DFT results

ZrSiC2 (R3m, #160), +3% (0001) biaxial strain by GW (G0W0 from PBEsol) => theoretical band gap 1.6 eV
Ca2Ga2O5 (Ima2, #46) by r²SCAN => average volume per atom 12 Å³/atom
In2ScLaO6 (P-6m2, #187) by GGA-PBE => electron effective mass 0.24 mₑ
MgZnV2F10 (C2, #5) by optB88-vdW => ΔH_f -3.1 eV per atom
ordered AlSe0.625S0.375 (Pm, #6) by PBE+D3(BJ) => crystal density 3.126 g/cm3, avg. NN distance r_NN 2.375 Å, unit-cell parameter a 6.335 Å, unit-cell edge length b 3.661 Å, length of lattice vector c 16.19 Å, conventional unit cell angle β 90.34 degrees
PdAg3Cu2Sn2 (Pm, #6) by GGA-PBEsol => unit-cell parameter a 4.905 Å, unit-cell edge length b 4.546 Å, length of lattice vector c 5.863 Å, crystal density 10.09 g/cm3, avg. NN distance r_NN 2.749 Å, conventional unit cell angle β 90.89 degrees
SrCa6Cd (P4/mmm), -1.6% biaxial strain in the (001) plane by GGA-PBEsol => average volume per atom 37 Å³/atom
Pb3GeSe4, sheet by HSE06@PBE => theoretical E_g (direct) 1.475 eV
CoSe (P6_3/mmc, #194) by GGA-PBEsol => density of electronic states g(E) within roughly 0.2 eV on either side of the Fermi level 0.928 states/eV per atom, mean Fermi speed 3.229 10⁵ m/s
L12 Pt3Mn, AFM stacking of FM (110) layers by GGA-PBE => average volume per atom 15 Å³/atom [experimental value: Pt3Mn (Pm-3m): volume = 14.83 Å³/atom (diffraction)]
Ga3PAsSb (P3m1, #156) by PET-OMat-S (machine-learned potential) => Hill shear modulus 35.66 GPa, Young's modulus (Voigt–Reuss–Hill average) 88.48 GPa, elastic stiffness constant C11 108.1 GPa, elastic stiffness constant C12 33.26 GPa, elastic stiffness constant C13 26.88 GPa, elastic stiffness constant C33 121.7 GPa
Cu3V2CoO6 (C2, #5) by PBE+U => average volume per atom 12 Å³/atom